Simulation summary

vdW-DF-cx predicts that a sheet of ScPoBr (Pmmn) (1 layer) has a computed energy band gap of 0.26 eV. HSE06 hybrid DFT gives the (11-20) LiHoSe2 surface (R-3m) (4.0 Å film) a largest single-site spin moment (m_max) of 3.963 μB. r2SCAN meta-GGA predicts that copper incorporated on the aluminum sublattice (next to 6 Al and 6 Co) in Co2Al5 (P6_3/mmc) (1 in 20) has a density of states within about 0.4 eV of the Fermi energy of 0.370 states/eV per atom. r2SCAN meta-GGA gives a neutral germanium-on-cobalt antisite in TiIrCoGe (I-4m2) (32-atom cell) a computed E_LUMO − E_HOMO of 0.000 eV. MACE-MPA-0 (machine-learned potential) gives Na substituting for Au in Au (Fm-3m) (1 in 27) a substitution energy E_sub of -0.74 eV. r²SCAN+rVV10 predicts that Pb substituting for Mg (site 4 of 4) in Ca3Mg7Ag4 (C2/m) (1 in 21) has a density of states within about 0.4 eV of the Fermi energy of 0.481 states/eV per atom. r²SCAN+rVV10 gives a neutral missing cobalt atom in MgCoB (P4/nmm) (24-atom cell, from the pure elements) a formation energy of 2.53 eV. N12 gives vanadium incorporated on the niobium sublattice in NbRh (P4/mmm) (1 in 16) (remark: doubtful: it includes the strain energy of another functional's geometry) a substitution energy E_sub of 0.19 eV. r²SCAN+SOC gives HfZrTi2As2 (I4mm) a density of states within about 0.4 eV of the Fermi energy of 0.531 states/eV per atom. r²SCAN+D3(BJ) gives a neutral missing gallium atom (9-fold site) in Ag6InGa8 (R-3) (30-atom cell) a density of states within about 0.4 eV of the Fermi energy of 0.287 states/eV per atom. mTASK gives a sheet of Tl2ZrBr6 (R-3) (3 layers) a conduction band minimum below the vacuum level of 3.27 eV. AM05 predicts that the (110) surface of Y2Sc3 (I4/mmm) (4.8 Å film) has a density of states within about 0.2 eV of the Fermi energy of 2.767 states/eV per atom. MACE-MPA-0 (machine-learned potential) predicts that Ti2NiAs (P2_1/m) has a min. optical phonon freq. at Γ (imag. as negative) of 96.31 cm⁻¹. r2SCAN meta-GGA gives the (010) surface of wolframite-type MgMoO4 (P2/c) (17.1 Å film) an E_vac − E_VBM of 7.12 eV. MACE-MPA-0 (machine-learned potential) gives the (100) MnGa3 surface (P4_2/mnm) (12.3 Å film) an E_surf of 1.25 J m⁻². r2SCAN meta-GGA gives the (10-10) Mg2Ge surface (P-62m) (6.2 Å film) a mean nearest-neighbour distance of 2.679 Å, a z_max − z_min of the slab's atomic positions of 4.580 Å and a minimum nearest-neighbour distance of 2.628 Å. r2SCAN meta-GGA predicts that the (110) surface of ZnSiSb2 (I-42d) (10.7 Å film) has an E_vac − E_VBM of 4.87 eV. HSE06 hybrid DFT gives a (101)-oriented slab of LaRu2Sb2 (about 8 Å thick (on the ordered crystal's own axes), with Bi for the outermost Sb) a density of states within about 0.2 eV of the Fermi energy of 0.460 states/eV per atom. r2SCAN meta-GGA gives hafnium incorporated on the niobium sublattice in NbRh4Al5 (P4/mmm) (1 in 4) a density of states within about 0.4 eV of the Fermi energy of 0.314 states/eV per atom. HSE12s predicts that the (11-20) surface of La6Co2Pd (P-31m) (13.9 Å film) has a density of states within about 0.2 eV of the Fermi energy of 0.870 states/eV per atom. r²SCAN+D3(BJ) gives tin incorporated on the gallium sublattice in GaAl2BAs4 (R3m) (1 in 4) (remark: doubtful: it includes the strain energy of another functional's geometry) a substitution energy E_sub of 1.84 eV. GGA-PBEsol predicts that the (110) Fe2Pd8Sb surface (C2/m) (7.6 Å film) has an E_surf of 1.84 J m⁻². PBEsol+DMFT gives Rh substituting for Zn in zinc-blende ZnS (F-43m) (12.5% Rh) a maximum long-time d-shell magnetic moment in the paramagnetic phase of 2.274 μB and a maximum instantaneous local moment of a d shell of 2.397 μB. As measured, CsCo2Se2 (I4/mmm) has an ordered moment of 0.772 μB (single crystal, for Co, 10 K, single-crystal neutron diffraction). HSE12s predicts that CsCo2Se2 (I4/mmm) has a largest single-site spin moment (m_max) of 2.365 μB. HISS predicts that a two-dimensional crystal of MnPt3O8 has a conduction band minimum below the vacuum level of 5.51 eV. MACE-MPA-0 (machine-learned potential) gives phosphorus incorporated on the nitrogen sublattice in Sr3MnN3 (P6_3/m) (1 in 12) a substitution energy E_sub of 0.59 eV. HISS+SOC gives the (110) MgLaNiAl surface (Cmc2_1) (11.9 Å film) (remark: doubtful: it includes the strain energy of another functional's geometry) an E_surf of 1.34 J m⁻². HSE06 hybrid DFT gives Ba3SrHf2Se8 (Pm) a cell volume per atom of 33.2 Å³/atom. r2SCAN meta-GGA predicts that TaFe2Al (P4/mmm) has a computed E_LUMO − E_HOMO of 0.000 eV. HSE06 hybrid DFT predicts that Mg2Cr2O7 (C2/m) has a total magnetic moment per atom of 0.18 μ_B/atom. r2SCAN meta-GGA gives a substitutional nickel dopant (site 1 of 2) in Mn (P6_3/mmc) (16.7% Ni) a lattice constant a of 2.447 Å, a lattice constant c of 12.05 Å, a doped-site bond distance d_avg, averaged over the 12 nearest neighbours of 2.469 Å and a change in average atomic volume of -0.136 %. As measured, bulk Sr2TiO3F2 (P4/nmm) has a band gap of 3.36 eV (powder, 295 K, diffuse reflectance). GGA-PBEsol gives the (100) Sr2TiO3F2 surface (P4/nmm) (3.8 Å film) a computed energy band gap of 4.00 eV.